Crystal, Space group, Case, Theory, Result, observed
tetragonal Eu2Au4GaGe3, P-4m2, -, r2SCAN, net magnetic moment μ 1.4 μB/atom, -
Cs3TlF4, R3m, -, r2SCAN, conduction-band effective mass 0.66 m_e, -
orthorhombic C2Cl4N3P, Cmcm, -0.75% biaxial strain in the (010) plane, LDA, energy difference ΔE with respect to the unstrained lattice 0.188 meV atom⁻¹; average in-plane stress (tensile positive) -0.238 GPa, -
cubic Cr3Ge, Fm-3m, -0.5% biaxial strain in the (111) plane, LDA, net magnetic moment μ 0.0 μB/atom, -
hexagonal Ba2AuCuAs2, P-6m2, at 8 GPa, HSE03, theoretical bandgap energy 0.0 eV, -
tetragonal HgIrLi2, I4/mmm, -, PET-OMat-S (machine-learned potential), formation energy from the elements -0.1 eV per atom, -
monoclinic C26H8F4N4S2, P21/c, at 1 GPa, HSE06+D3, maximum first-shell bond length around nitrogen 1.156 Å; relative volume change -7.242 %, -
monoclinic C6H8Cl2N2Pd, P2/c, +1% biaxial strain in the (010) plane, r2SCAN+rVV10, cell volume per atom 11 Å3/atom, "unstrained C6H8Cl2N2Pd (P2/c): volume = 11.60 Å³/atom (296 K, diffraction)"